Computed values

formula, symmetry, system, theory, cell volume per atom [Å³/atom], experiment
MoTiHf4, Amm2, -, DFT (PBEsol), 19.6, -
MgPb2ZnTe4, I-4, -, DFT (r2SCAN), 38.4, -
Ni5ZrSc4, P4/mmm, -, PET-MAD-S 1.6 (machine-learned potential), 15.8, -
IrCdCsCl6, P312, -, HSEsol, 31.0, -
Al5In3As3Sb5, R3m, -, r2SCAN0+SOC, 28.5, -
Al2Si4S11, P-1, -, r2SCAN+D3(BJ), 23.7, -
Al4MgCa, F-43m, -, OFR2, 19.6, -
In5Ti4Sc, P4/mmm, -, PET-OMat-S (machine-learned potential), 19.8, -
ScLa2O2, I4/mmm, -, DFT (r2SCAN), 27.8, -
HfCdAg2SSe3, Amm2, -, DFT (PBEsol), 26.1, -
Bi4BaO6Br2, I4/mmm, -, r2SCAN+D3(BJ), 19.6, -
HgSrS2O8, R-3, -, DFT (PBEsol), 12.7, -
BaMn2Al2, I4/mmm, -, DFT (r2SCAN), 24.2, -
NiW3Ti2, C2, under 2 GPa, DFT (PBEsol), 15.0, -
In2Au2Sr, P4/nmm, -, DFT (PBEsol), 24.4, "In2Au2Sr (Pnma): volume 24.10 Å³/atom (273 K, diffraction)"
CaSrNaKI6, R3, -, SevenNet-l3i5 (machine-learned potential), 45.1, -